crystal; symmetry; case; theory; volume [Å^3/atom]; experimental value
orthorhombic yttrium tantalate; Cmc2₁; -; SevenNet-l3i5 (machine-learned potential); 13.6; YTaO4 (P2/c): volume = 12.22 Å³/atom (diffraction)
monoclinic cesium nickel rhodium sulfide (Cs₂NiRhS₄); P2/m; superlattice, 1/1 stacking; DFT (r2SCAN); 22.3; -
orthorhombic NiMnSeS; Pmm2; superlattice, 3/3 stacking; r²SCAN+rVV10; 17.1; -
Li2AgSb; F-43m; -; PET-MAD-S 1.6 (machine-learned potential); 18.1; volume = 17.83 Å³/atom (diffraction)
hexagonal intermetallic UCuSn; P6₃/mmc; -; DFT (r2SCAN); 20.2; -
rhombohedral tungsten diboride; R-3m; -; SevenNet-l3i5 (machine-learned potential); 9.3; WB2 (P6/mmm): volume = 8.03 Å³/atom (diffraction)
cubic intermetallic CrRuFeGa; F-43m; -; DFT (PBEsol); 12.2; -
Ag8InSbBi2; P-4m2; 1 + 1 superlattice; DFT (PBEsol); 20.2; -